We ran r2SCAN on Ni4LuYSb2 (space group No. 164) ((2+2) SL) and found that its volume is 17.1 Å³ per atom. We ran MACE-MPA-0 (machine-learned potential) on Y3PTe2 (space group No. 164) and found that its volume is 26.9 Å³ per atom. We ran MACE-MPA-0 (machine-learned potential) on Ni3Co3Ru2Ta2Ti2 (space group No. 160) ((1+1) SL) and found that its volume is 13.4 Å³ per atom. We ran r2SCAN on Bi2Sn4RbCs3Sb2 (space group No. 8) ((1+1) SL) and found that its volume is 42.3 Å³ per atom. When Al2CoTi2 (space group No. 107) is calculated with MACE-MPA-0 (machine-learned potential), the volume is 14.7 Å³ per atom. When Al2PtPdLaAg (space group No. 13) ((2+2) SL) is calculated with SevenNet-l3i5 (machine-learned potential), the volume is 19.8 Å³ per atom. We ran PET-OMat-S (machine-learned potential) on RhCoCr4 (space group No. 216) ((1+1) SL) and found that its volume is 12.0 Å³ per atom. In experiments on LaSF (P4/nmm), the volume is 18.96 Å³/atom (diffraction). We ran PBEsol on LaSF (space group P4/nmm) and found that its volume is 18.4 Å³ per atom.